Computed values

With TM, we obtain for Cs₆AgAuS₂ in P6̄m2 a formation energy of -0.47 eV per atom.
With MACE-MPA-0 (machine-learned potential), we obtain for CrPt₅ in Cmmm a formation energy of -0.19 eV per atom.
Calculations on Pt₃Au₂Ga₂ in R3̄m with BEEF-vdW yield a formation energy of -0.31 eV per atom.
With PET-OMAD-S (machine-learned potential), we obtain for CaIn₂PbCl₆ in R3 a formation energy of -1.38 eV per atom.
Calculations on Ag₃BiSe₄ in Pc with vdW-DF3-opt2 (remark: doubtful: it includes the strain energy of another functional's geometry) yield a formation energy of 0.00 eV per atom.
With SCAN+rVV10, we obtain for Sr₄AuHg₃ in Pmm2 (remark: doubtful: it includes the strain energy of another functional's geometry) a formation energy of -0.72 eV per atom.
Calculations on Ni₂Ag₂Cu₃Al₃ in Cm with DFT (LDA) (remark: doubtful: it includes the strain energy of another functional's geometry) yield a formation energy of -0.10 eV per atom.
With DFT (r2SCAN), we obtain for Cu6AlGaPtO8 in F-43m a formation energy of -0.92 eV per atom.
With DFT (r2SCAN), we obtain for ordered Zr₀.₃₇₅Ti₀.₆₂₅Si in Pm a formation energy of -0.84 eV per atom.
Calculations on AuTaCl₆ in R3̄ with DFT (r2SCAN) yield a formation energy of -1.15 eV per atom.
Calculations on C8H6CrS4 in P-1 with hybrid DFT (HSE06) (remark: doubtful: it includes the strain energy of another functional's geometry) yield a formation energy of 0.34 eV per atom.
Calculations on SrScS₂ in Imma (P1̄ ordering) with hybrid DFT (HSE06) (remark: doubtful: it includes the strain energy of another functional's geometry) yield a formation energy of -2.02 eV per atom.
Calculations on PbTa₅C₃Ge₃ in P3m1 with MACE-MPA-0 (machine-learned potential) (remark: doubtful: it relaxed to a cell whose proportions differ from the given one's by over 8%) yield a formation energy of 0.13 eV per atom.
With DFT (r2SCAN), we obtain for SnW₃S₇Te in P3m1 (remark: doubtful: it includes the strain energy of another functional's geometry) a formation energy of -0.52 eV per atom.
With DFT (PBEsol), we obtain for Y₃ScGa₄O₁₂ in Pm a formation energy of -2.79 eV per atom.
Calculations on ZrTa2SiC4 in R3m with r2SCAN-L (remark: doubtful: it includes the strain energy of another functional's geometry) yield a formation energy of -0.35 eV per atom.
Calculations on Co₂Nb₃Ge₄ in C2/m with hybrid DFT (HSE06) (remark: doubtful) yield a formation energy of -0.22 eV per atom.
With RPA@r2SCAN, we obtain for Ti₃NiRh₂ in P4/mmm a formation energy of -0.61 eV per atom.
With SevenNet-0 (machine-learned potential), we obtain for Cs2RhCl2Br4 in I4/mmm a formation energy of -1.26 eV per atom.
Calculations on RhNi₂Pt₂ in C2/m with MACE-MPA-0 (machine-learned potential) yield a formation energy of -0.04 eV per atom.
Calculations on C₅H₁₂Te₄ in I4̄ with r2SCAN+rVV10 yield a formation energy of 0.08 eV per atom.
With DFT (LDA), we obtain for portlandite (CaH₂O₂) (remark: doubtful: it includes the strain energy of another functional's geometry) a formation energy of -2.17 eV per atom. In experiments on CaH2O2 (P-3m1), the formation enthalpy is -2.044 eV/atom (298.15 K, assessed experimental reference value).
Calculations on Ba2Mo2PO5 in P4/mmm with hybrid DFT (HSE06) yield a formation energy of -1.88 eV per atom.
Calculations on In3AlN3Sb in P3m1 with rev-vdW-DF2 yield a formation energy of -0.24 eV per atom.
With DFT (PBEsol), we obtain for TaPd₃Rh₅ in Imm2 a formation energy of -0.23 eV per atom.
Calculations on La₄Ga₃FeO₁₂ in P1̄ with r2SCAN+rVV10 yield a formation energy of -2.99 eV per atom.
Calculations on VTaMnGe in F4̄3m with SCAN (remark: doubtful: a missing or small moment may come from starting with too little spin, or none) yield a formation energy of 0.10 eV per atom.
Calculations on CuScTe₂ in I4̄2d with DFT (r2SCAN) yield a formation energy of -0.76 eV per atom.
With MACE-MPA-0 (machine-learned potential), we obtain for Na₂CdGeSe₃Te in Cm a formation energy of -0.64 eV per atom.
Calculations on La₃Pd₂Ni₂Zn₄ in Immm with DFT (PBE) yield a formation energy of -0.52 eV per atom.
With rev-vdW-DF2, we obtain for C5FeS5 in C2/c (remark: doubtful: it includes the strain energy of another functional's geometry) a formation energy of 0.60 eV per atom.
Calculations on ordered Rb₀.₅K₀.₅HI₂ in I4 with hybrid DFT (HSE06) yield a formation energy of -0.88 eV per atom.